orthorhombic Ag$_3$Sn (Cmcm)
functional: r2SCAN meta-GGA
E$_f$: 0.08 eV per atom
lab value: Ag3Sn (Pmmn): formation enthalpy = -18.76 kJ/mol (298.15 K, solid-state EMF at 327-427 K)